First-principles data

With r2SCAN+D3(BJ)-ATM, we obtain for the (100) surface of VW (Cmmm) (4.6 Å film) (remark: doubtful: it includes the strain energy of another functional's geometry) a surface energy per unit area of 4.11 J/m².
With HSE06 hybrid DFT, we obtain for Ag5O9Sc (P1) (middle one of the dopant pairs) a unit-cell edge length a of 7.741 Å, a cell length b of 7.691 Å, a cell length c of 8.254 Å and a minimum distance between the two scandium atoms of 3.306 Å.
With GGA-PBEsol, we obtain for the (110) surface of Ti5NiGa4 (P4/mmm) (3.9 Å film) a theoretical band gap E_g of 0.00 eV.
With r2SCAN+D3(BJ), we obtain for Se5TeW3 (Cm) an electron effective mass of 0.68 m0.
Calculations on MgCdZnTe3 (Imm2) with optB86b-vdW (remark: doubtful: it includes the strain energy of another functional's geometry) yield an E_f of -0.54 eV per atom.
With HSE06 hybrid DFT, we obtain for a Cl substitutional on O (4-fold site) in CaIrO3 (Cmcm) (site fraction 1/18) a density of states N(E) averaged over approximately E_F ± 0.4 eV of 0.272 states/eV per atom.
With rVV10, we obtain for a Ni substitutional on Cu in orthorhombic CuGeO3 (site fraction 1/6) (remark: not the ground state) an energy of substitution of -0.07 eV.
With GGA-PBEsol, we obtain for a neutral Ti-on-Al antisite in γ-TiAl (P4/mmm) (32-atom cell, Al-rich) an E_form of 1.77 eV.
With r2SCAN meta-GGA, we obtain for a Sc substitutional on Lu in B2Co3Lu (P6/mmm) (site fraction 1/6) an energy of substitution of -0.11 eV.
When undoped FO2Ta (perovskite-type with empty A site, Pm-3m) is measured, the band gap is 4.1 eV (powder, diffuse reflectance). With HSE06 hybrid DFT, we obtain for a neutral vacant O site (site 1 of 2) in FO2Ta (Imma) (32-atom supercell) a theoretical widest gap in the density of states around E_F of 3.395 eV, a theoretical E_LUMO − E_HOMO of 0.000 eV and a largest local spin magnetic moment μ_spin of 0.122 Bohr magnetons.
With r2SCAN+SOC, we obtain for the AuIn2SbSn2 (11-20) surface (R-3m) (10.8-Å-thick slab) an E_vac − E_F of 4.23 eV.
Calculations on IrPtSn4 (P4/mmm) with vdW-DF-cx yield a density of states N(E) averaged over approximately E_F ± 0.2 eV of 0.243 states/eV per atom.